{"compound": "CaMn4Al8", "space_group": "I4/mmm", "method": "r²SCAN", "net moment [μB/atom]": 0.00}
{"compound": "HfZrO2", "space_group": "Cm", "system": "(010) surface", "method": "r²SCAN", "surface energy [J/m2]": 1.80}
{"compound": "Si: silicon with 1 As and 2 C added, and 2 Si removed, structure bd4049", "method": "Our DFT code (PBEsol)", "energy from the start [eV]": -1.72}
{"compound": "TaV", "space_group": "Cmmm", "method": "r²SCAN+rVV10", "largest atomic moment [μB]": 1.17, "magnetisation [T]": 0.00, "size of the spin polarisation at Fermi level [%]": 0.0, "lead of parallel spins over the best other order [meV per magnetic atom]": -41}
{"compound": "diamond (C), doped with 10^20.7 cm⁻³ B, grown at 1700 °C", "method": "VASP (PBEsol)", "log10 of the holes per cm³": 20.70, "log10 of the solubility per cm³": 20.32, "supersaturation [eV]": 0.320}
{"compound": "TbRe2SiC", "space_group": "Cmcm", "system": "(112) surface plane", "method": "PET-MAD, on a structure that it relaxed and DFT didn't", "adsorption energy of N by a learned potential, which relaxed the structure [eV]": -1.50}
{"compound": "AlMoReO8", "space_group": "Cm", "method": "NEVPT2", "energy of Cr³⁺'s ⁴T2 band [eV]": 1.96, "energy of Cr³⁺'s ⁴T1(F) band [eV]": 2.95}
{"compound": "SrPb", "space_group": "Cmcm", "method": "GGA-PBE", "volume [Å³/atom]": 37.4, "expt.": "volume 35.66 Å³/atom (diffraction)"}
{"compound": "Cs2SiSe3", "space_group": "C2/m", "method": "HSE", "calculated band gap [eV]": 3.16}
{"compound": "BaBiO2Cl", "space_group": "Cmcm", "method": "r²SCAN", "hole self-trapping energy [eV]": 0.35, "depth of the self-trapped hole's level [eV]": 1.90}
{"compound": "BaPd2Si", "space_group": "Pnma", "system": "(011) surface plane", "method": "r²SCAN", "work function [eV]": 2.45}
{"compound": "NaMnO2", "space_group": "Pmmn", "method": "r²SCAN+U", "largest atomic moment [μB]": 3.31, "magnetisation [T]": 0.00, "lead of parallel spins over the best other order [meV per magnetic atom]": -75, "expt.": "NaMnO2 (C2/m): ordered moment 2.92 μB (for Mn, neutron powder diffraction)"}
{"compound": "orthorhombic Ta3N5", "method": "r²SCAN", "elongation of the equilibrium shape": 1.07, "flatness of the equilibrium shape": 1.06, "share of the equilibrium shape on its main form of face [%]": 43, "mean surface energy of the equilibrium shape [J/m²]": 1.31, "formation energy of a 5 nm particle [eV per atom]": -1.130, "sphericity of the equilibrium shape": 0.87}
{"compound": "TiN: the TiN(001) surface with 3 Al added and 1 N removed, structure dfc52c", "method": "r²SCAN", "energy from the start [eV]": 0.34}
{"compound": "NbOCl2F", "space_group": "P-1", "method": "r²SCAN+rVV10", "calculated band gap [eV]": 2.27}
{"compound": "ordered K0.5Li0.5NbO3", "space_group": "P4mm", "method": "HSE06+D3", "calculated band gap [eV]": 3.24}